DFT results

With MS2, we obtain for Ga substituting for Si (site 6 of 7) in GeSi7C8 (P3m1) (4.76% Ga) (remark: doubtful) a total spin moment ms of the cell of 0.311 μB and a maximum spin magnetic moment on a single atom of 0.035 μB.
With PBE, we obtain for tetragonal TlInTe2 (I4/mcm) an average volume per atom of 34.3 Å³ per atom. Experiment gives it a volume of 32.28 Å³/atom (diffraction).
With r2SCAN, we obtain for Mg substituting for In (site 2 of 3) in In3Al2As5 (R3m) (1 in 12) an a of 4.176 angstrom, a unit cell dimension c of 51.70 angstrom, a mean dopant-site bond length (CN = 4) of 2.561 angstrom and a volume change per atom of -0.533 %.
With PBE, we obtain for Pb2Sn2P2BrCl (P2/m) a bulk modulus K of 40 GPa.
With r2SCAN, we obtain for the (010) surface of VCo2NiSi2 (P21/m) (5.3 Å film) (remark: doubtful: it includes the strain energy of another functional's geometry) a γ_surf of 2.61 J m-2.
With LDA, we obtain for the (110) surface plane of B1 tantalum carbide (t_film = 9.4 Å) (remark: doubtful: it includes the strain energy of another functional's geometry) a γ_surf of 3.89 J m-2. When TaC (phase not stated) is measured, the mean surface energy is 1.29 J/m² (1373 K).
Calculations on SnTiZrPb3O9 (Pm) with LAK (remark: doubtful) yield an average electron effective mass of 4.18 m_e.
Calculations on the (001) surface plane of rock-salt titanium nitride (Fm-3m) (t_film = 6.4 Å) with PBE yield a nearest-neighbor distance averaged over all atoms of 2.061 angstrom, a film thickness (nucleus to nucleus) of 4.380 angstrom and a minimum distance between any two atoms of 1.991 angstrom.